First-principles data

[DFT (LDA)] GaIn3P4 (space group No. 156), +2% uniaxial strain along [1-100], other dimensions held: calculated smallest valence-to-conduction band gap at the same k-point = 0.183 eV [lab value: In0.75Ga0.25P (P63mc): band gap 1.6 eV (nanostructure, 10 K, photoluminescence assigned to band-to-band emission)]
[HSE06@PBE] Ag3AsS3 (space group R3c), +3% uniaxial strain along [0001], other dimensions held: calculated smallest valence-to-conduction band gap at the same k-point = 2.457 eV [lab value: unstrained Ag3AsS3 (R3c): smallest direct gap 2.17 eV (optical absorption)]
[DFT-PBE] AlGa5Sb6 (space group No. 156), at 3 GPa: calculated smallest valence-to-conduction band gap at the same k-point = 0.232 eV
[HSEsol] Zr2BiKO6 (space group No. 121): calculated smallest valence-to-conduction band gap at the same k-point = 3.496 eV
[HSE06@PBE] Mg2SSe (space group Cm): calculated smallest valence-to-conduction band gap at the same k-point = 3.822 eV
[rVV10] cubic perovskite calcium hafnate, at 6 GPa: calculated smallest valence-to-conduction band gap at the same k-point = 4.032 eV
[r²SCAN0] CTiO4 (space group No. 216): calculated smallest valence-to-conduction band gap at the same k-point = 6.604 eV
[revPBE+D3(BJ)] InGa3Se3S (space group P3m1), +2.4% biaxial strain in the (0001) plane, other dimensions held: calculated smallest valence-to-conduction band gap at the same k-point = 0.477 eV
[HSE06+D4] rock salt rubidium fluoride (space group No. 225): calculated smallest valence-to-conduction band gap at the same k-point = 7.492 eV [lab value: band gap 10.3 eV (NaCl structure)]
[PW91] LiGaO2 (space group P4/mmm), +1.6% uniaxial strain along [001]: calculated smallest valence-to-conduction band gap at the same k-point = 1.399 eV [lab value: unstrained LiGaO2 (Pna21): band gap 5.6 eV (powder, optical band gap)]
[vdW-DF2] hafnium dioxide (space group No. 136), on the lattice of VO2: calculated smallest valence-to-conduction band gap at the same k-point = 4.038 eV [lab value: unstrained HfO2 (phase not stated): smallest direct gap 5.9 eV]
[GW (G₀W₀@PBEsol)] Ga3PAs2 (space group No. 44): calculated smallest valence-to-conduction band gap at the same k-point = 1.362 eV
[HSE06@PBE] BiSb3Se3Te3, two-dimensional structure, -1.2% biaxial strain in its plane: calculated smallest valence-to-conduction band gap at the same k-point = 1.330 eV
[DFT-PBE] TaAlSn2O6 (space group No. 123), on the lattice of Sn2GaTaO6: calculated smallest valence-to-conduction band gap at the same k-point = 1.427 eV
[HSE06@PBE] LiRbSe2 (space group No. 194), on the lattice of KLiSe2: calculated smallest valence-to-conduction band gap at the same k-point = 1.809 eV
[PBE0@PBE] LiBiO3 (space group C2/m): calculated smallest valence-to-conduction band gap at the same k-point = 3.173 eV [lab value: LiBiO3 (Pccn): optical gap 1.8 eV (diffuse reflectance)]